Simulation summary

RbLaS₂ (R3m) was studied in HSE06, where its calculated E$_{gap}$ equals 3.57 eV. In experiments on RbLaS2 (R-3m), the band gap is 3.84 eV (doped, band edge in photoluminescence excitation).